Compound, Space group, Case, Method, Computed minimum direct band gap [eV], experiment
sphalerite (zinc sulfide), -, "(110) slab, slab thickness = 3.8 Å", PBE0@PBE, 4.756, "bulk ZnS (zincblende, F-43m): band gap 3.54 eV (300 K, direct)"
GaAl5N6, P31m, "(10-10) surface, 4.7 Å film", HSE06@PBE, 3.171, -
rhombohedral sodium bismuth sulfide(11-20) surface, "R-3m, no. 166", slab thickness = 8.0 Å, revPBE+D3(BJ), 2.038, "NaBiS2 (alloy, Fm-3m): band gap 1.4 eV (nanostructure, optical absorption)"
monoclinic Al2Ga2SiO8, "C2/m, no. 12", -, DFT (PBEsol), 3.102, -
MgTaNbO6, P-421m, "(001) surface, 9.2 Å film", hybrid DFT (HSE06), 3.308, -
trigonal ZnCd2S2Se(11-20) surface, "P3m1, no. 156", slab thickness = 4.1 Å, DFT (PBE), 2.182, -
tetragonal ordered Al0.5Ga0.5N(100) surface, "P-4m2, no. 115", slab thickness = 11.0 Å, PBE0, 4.202, -
rhombohedral indium sulfide, "R-3m, no. 166", "free-standing 2D crystal, 1-layer slab", hybrid DFT (HSE06), 2.110, "bulk In2S3 (β, I41/amd): smallest direct gap 2.03 eV (300 K, optical)"